AlAsGa2InN3 (space group Cm)
functional: HSE
calculated band gap: 0.97 eV

CoFe (space group Amm2)
functional: MACE-MPA-0 (machine-learned potential)
volume: 11.6 Å³ per atom
experiment: CoFe (Pm-3m): volume 11.66 Å³/atom (diffraction)

Na3Ir3Se5S (space group Cm)
functional: DFT-LDA
remark: doubtful: it includes the strain energy of another functional's geometry
energy of mixing from NaIrS2 and NaIrSe2 in the R-3m structure: 5.229 meV/atom

La3CoSb (space group Pm-3m)
functional: GGA-PBEsol
elastic Debye temperature: 196.6 K